Simulation summary

AlCu (No. 123), under +1.5% of biaxial strain in the (001) plane
functional: DFT (PBEsol)
density of electronic states g(E) within roughly 0.4 eV on either side of the Fermi level: 0.304 states/eV per atom

ScInGe2Sb2Te8 (No. 160)
functional: PET-OMat-S (machine-learned potential)
remark: doubtful: it includes the strain energy of another functional's geometry
formation energy per atom: -0.32 eV/atom

Bi2FeAlO6 (No. 146), point defect Cd(Bi) (site 2 of 2), 1 in 6
functional: PBE+U
M_tot per cell: 14 Bohr magnetons
highest spin magnetic moment among all atomic sites: 3.849 Bohr magnetons

MoGeSi(1 0 0) surface (No. 31), 6.8 Å film
functional: r2SCAN meta-GGA
remark: doubtful: it includes the strain energy of another functional's geometry
surface energy γ: 2.10 J/m^2

monazite-type SrCrO4, point defect Y(Sr), 1 in 4
functional: DFT (PBEsol)
M_tot per cell: 1 Bohr magnetons
highest spin magnetic moment among all atomic sites: 0.362 Bohr magnetons

ordered PbS0.5Se0.5 (No. 166), point defect Se(i)[0], 28-atom cell
functional: HSE06@PBE
calculated width of the largest electronic gap close to EF: 0.858 eV
calculated electronic gap between occupied and empty levels: 0.858 eV
experiment: undoped PbS0.5Se0.5 (alloy, Fm-3m): band gap 0.33 eV (300 K)

ordered AlP0.75As0.25(0 1 0) surface (No. 8), 7.9 Å film
functional: r2SCAN meta-GGA
electron affinity: 4.23 eV

zinc-blende GaAs (F-43m), neutral As interstitial, 32-atom cell, As-rich
functional: DFT (PBEsol)
formation enthalpy: 3.27 eV

La4BiSb (No. 107), point defect V(Bi)[0], 30-atom cell, from the pure elements
functional: DFT (PBEsol)
remark: doubtful: it includes the strain energy of another functional's geometry
formation enthalpy: 4.02 eV

NbOBrI (No. 5), 2D slab, 2 layers
functional: HSE06@PBE
calculated smallest valence-to-conduction band gap at the same k-point: 1.855 eV

In3Ga2P2As3 (No. 160)
functional: MACE-MPA-0+D3(BJ) (machine-learned potential)
shear modulus (VRH average): 25.71 GPa
Hill Young's modulus EH: 67.89 GPa
C11: 104.0 GPa
C12: 44.52 GPa
C13: 37.44 GPa
C33: 119.8 GPa

ordered Si0.5Ge0.5 (No. 8), point defect Ge(Si)[0] (site 4 of 5), 30-atom cell, Ge-rich
functional: DFT (PBE)
formation enthalpy: 0.06 eV

rocksalt CdS(1 1 0) surface (No. 225), 13.4 Å film
functional: DFT (PBEsol)
work function Φ: 5.08 eV
experiment: CdS (P63mc): work function 4.7 eV

Janus SnSSe (No. 156), 2D slab, 2 layers
functional: r2SCAN meta-GGA
remark: doubtful
ionization potential (IP): 6.64 eV

moncheite (PtTe2)
functional: PBE+D3(BJ)-ATM
remark: doubtful
average electron speed at the Fermi level: 5.344 10⁵ m/s

SD-Li2PNO2, point defect Si(P), 1 in 6
functional: PW91
calculated width of the largest electronic gap close to EF: 5.619 eV
calculated electronic gap between occupied and empty levels: 0.021 eV

SrVN2(0 1 0) surface (No. 14), 11.0 Å film
functional: DFT (PBE)
remark: doubtful: it includes the strain energy of another functional's geometry
surface energy γ: 1.36 J/m^2

PdTe2 (P-3m1), (10-10) surface, 14.1 Å film
functional: DFT (PBEsol)
density of electronic states g(E) within roughly 0.2 eV on either side of the Fermi level: 0.394 states/eV per atom

TaP(1 1 0) surface (No. 109), 3.5 Å film
functional: DFT (PBE)
remark: doubtful: it includes the strain energy of another functional's geometry
surface energy γ: 2.18 J/m^2

Cs2AgYCl6 (Fm-3m), Ce substituting for Y, 1 in 4
functional: DFT (PBE)
M_tot per cell: 1 Bohr magnetons
highest spin magnetic moment among all atomic sites: 1.109 Bohr magnetons

wurtzite AlN(11-20) surface, 9.4 Å film
functional: vdW-DF-C09
ionization potential (IP): 5.94 eV
experiment: AlN (P63mc): ionisation energy 9.5 eV (air-exposed epitaxial film, unchanged after sputter and anneal, synchrotron ARUPS)

MgCdZn4O5Cl (No. 1), far pair
functional: DFT (PBEsol)
unit cell dimension a: 6.543 Å
b-axis lattice constant: 6.525 Å
unit-cell edge length c: 8.973 Å
d_min(Cl–Cl): 4.669 Å

TiHfCN (R3m)
functional: DFT (PBE)
unit cell dimension a: 3.154 Å
unit-cell edge length c: 15.40 Å

rocksalt RbF(0 0 1) surface, 11.5 Å film
functional: PBE+D3(BJ)
electron affinity: 0.83 eV